1. HfTi₂N₃ (space group I4/mmm): DFT (PBEsol) c33 579.4 GPa, c44 144.1 GPa, Poisson's ratio (Hill) 0.237, longitudinal sound speed in the polycrystalline material 7.807 km/s, aggregate shear-wave velocity VS 4.586 km/s, θD from the mean sound velocity 699.4 K
2. Co3Ni2Si10 (space group C2/m), neutral Si vacancy (site 1 of 5), 45-atom cell, from the pure elements: PET-MAD-S 1.6 (machine-learned potential) formation energy E_f 2.29 eV
3. ordered Cd₀.₅Hg₀.₅S (112̄0) (space group P3m1), 6.2 Å film: DFT (PBEsol) E_vac − E_CBM 4.27 eV
4. ordered ZnSi₀.₅Ge₀.₅P₂ (space group I4̄): TASK average electron effective mass 0.46 m0
5. Pt2STe (space group R3m): DFT (PBE) (remark: doubtful: it includes the strain energy of another functional's geometry) formation energy per atom -0.24 eV atom⁻¹
6. ordered Sc₀.₅In₀.₅N (space group Pmmn): DFT (PBE) average electron effective mass 0.93 m0
7. ordered YSc₀.₅In₀.₅N₂ (space group R3m), neutral Sc_{Y} (site 2 of 2), 32-atom cell: DFT (PBEsol) average outward relaxation of the first-neighbor shell around the defect -0.062 Å, max. displacement of host atoms 0.068 Å
8. CuPt-type In₀.₅Al₀.₅P: AM05 calculated electronic band gap 1.33 eV [experimental value: In0.5Al0.5P (zincblende random alloy, F-43m): smallest direct gap 2.6 eV (film, low-temperature optical absorption)]
9. MnFe₂Ni₃ (001) (space group P2/m), 6.1 Å film: DFT (LDA) density of states within about 0.2 eV of the Fermi energy 1.287 states/eV per atom, spin polarization near the Fermi level -30.34 %, maximum local spin moment 2.823 Bohr magnetons
10. Pt3Se4Te2 (space group P3m1), sheet, 2 layers: PBE+D3(BJ) (remark: doubtful) workfunction 4.79 eV
11. ordered Mg₀.₅Zn₀.₅GeO₃ (space group R3), neutral V_{Zn}, 40-atom cell: DFT (PBEsol) average outward relaxation of the first-neighbor shell around the defect 0.080 Å, max. displacement of host atoms 0.126 Å
12. Hf₂TiS₆ (space group C2/m), 2D slab, 2 layers: DFT (LDA) IP 6.33 eV
13. LiPF6 (space group R-3), Ge substituting for P, under +3% of biaxial strain in the (0001) plane (on the ordered crystal's own axes), 1 in 4: DFT (LDA) (remark: doubtful: it includes the strain energy of another functional's geometry) substitutional energy 4.58 eV
14. wurtzite MgTe, neutral Liᵢ, 36-atom cell, Te-rich: PBE+D3(BJ) (remark: doubtful: it includes the strain energy of another functional's geometry) formation energy E_f 0.71 eV
15. ordered ZnS₀.₂₅Se₀.₂₅Te₀.₅ (space group Cm): DFT (PBE) calculated electronic band gap 0.47 eV
16. ordered Hf₀.₇₅Zr₀.₂₅O₂ (space group I4̄2m), Si_{Hf} (site 1 of 2), 1 in 6: DFT (r2SCAN) a-axis length 5.006 Å, cell parameter along the c axis 10.44 Å, average distance from the impurity site to the 4 nearest atoms 1.677 Å, relative change in mean atomic volume -1.175 %
17. Pb4SnSe5 (space group R-3m): SevenNet-l3i5 (machine-learned potential) atomic volume 29.6 Å³ per atom
18. CaGa₂, (101̄0) thin film, about 8 Å thick, with In for the outermost Ga: DFT (PBEsol) (remark: doubtful) density of states within about 0.2 eV of the Fermi energy 0.541 states/eV per atom
19. CaBe₂Ge₂ (space group P4/nmm), neutral V_{Be} (4-fold site), 30-atom cell, from the pure elements: MACE-MPA-0 (machine-learned potential) formation energy E_f 0.67 eV
20. Al2SeS, sheet: PBE+D3(BJ) E_vac − E_CBM 3.92 eV
21. tetradymite-type Sb₂SeTe₂, 2D slab, 1 layer: DFT (LDA) calculated Eg (direct) 0.916 eV [experimental value: bulk Sb2SeTe2 (R-3m): band gap 0.34 eV (296 K, optical transmission)]
22. 2H-CuInO₂, Pd_{Cu}, 1 in 8: DFT (PBEsol) (remark: doubtful) net magnetic moment of the simulation cell (spin only) 0.979 Bohr magnetons, maximum local spin moment 0.435 Bohr magnetons
23. Ga₂InP₂As (010) (space group Imm2), 18.0 Å film: HSE06@PBE IP 5.38 eV
24. Cd₆Mg₅HgS₆Te₆ (space group P31m): PET-OMat-S+D3(BJ) (machine-learned potential) bulk modulus B0 44 GPa